C14H4S12 (P-1): theory against experiment

Volume. Calculations give 15.23 Å³/atom with PET-OMat-S+D3(BJ) (machine-learned potential), 15.14 Å³/atom with r²SCAN+D3(BJ), 16.14 Å³/atom with HSE06+D3, 15.16 Å³/atom with rVV10, 15.34 Å³/atom with r²SCAN+D3(BJ)-ATM and 15.04 Å³/atom with r²SCAN+rVV10. Measurements give 15.67 Å³/atom (292 K, diffraction).